Simulation summary

With AM05, we obtain for CoNi2Ga (P4/mmm) a net magnetic moment μ of 0.44 Bohr magnetons per atom.
With r²SCAN+D3(BJ), we obtain for GaAlNP (Pmn21) a theoretical density of 3.905 g/cm^3, a mean nearest-neighbour (NN) spacing of 2.017 Å, a lattice parameter a of 3.471 Å, a b of 6.127 Å, a unit-cell parameter c of 5.666 Å and an average nearest-neighbor distance at the 3-coordinate P site of 2.287 Å.
With PBEsol, we obtain for Rb2I3BrF2 (Pmm2) a total energy with respect to the I4mm-ordered phase of -6.703 meV per atom.
Calculations on Pb2Hg2SSe3 (P3m1) with PET-OMAD-S (machine-learned potential) (remark: without LO-TO splitting) yield a top zone-centre optical mode of 187 cm⁻¹.
Calculations on CrIr3 (Cmcm) with HSE06 (remark: doubtful: a missing or small moment may come from starting with too little spin, or none) yield a N(E) within ~0.4 eV of EF of 0.652 states/eV per atom.
Calculations on perovskite bismuth indate (Pna21) ([010] axis strained uniaxially by +0.8%) with r2SCAN yield a V/N of 14.2 Å³/atom. When unstrained BiInO3 (Pna21) is measured, the volume is 13.99 Å³/atom (diffraction).
Calculations on C5H11NO2 (P21/c) (under 6 GPa pressure) with r²SCAN+D3(BJ) (remark: doubtful: two programs disagree under rVV10) yield an electron effective mass of 3.76 m_e.
With PET-MAD-S 1.6 (machine-learned potential), we obtain for NaClF (I4/mmm) ((110)-plane biaxial strain: +1.6%, cell clamped out of plane) a strain-induced change in total energy of 1.842 meV per atom and a mean biaxial stress (tension positive) of 1.030 GPa.
Calculations on Cs2I3BrF2 (I4mm) with r²SCAN+D3(BJ) (remark: doubtful: it includes the strain energy of another functional's geometry) yield a ΔHf of -1.68 eV/atom.
With HSE06, we obtain for B2PAs (R3m) (+1.2% isotropic strain within the (10-10) plane) a calculated direct gap Eg,dir of 3.589 eV and a hole conductivity effective mass (directional harmonic mean) of 0.253 m_e.
Calculations on boron antimonide (P42/mnm) (+2.4% [110]/[001] shear strain) with r2SCAN yield a hole conductivity effective mass (directional harmonic mean) of 0.266 m_e, a strain-induced change in total energy of 2.591 meV per atom and a σ_shear of 1.806 GPa.
With PBEsol, we obtain for PuIn2 (Cmmm) (+2.25% isotropic strain within the (100) plane) (remark: not the ground state) a net magnetic moment μ of 0.00 Bohr magnetons per atom.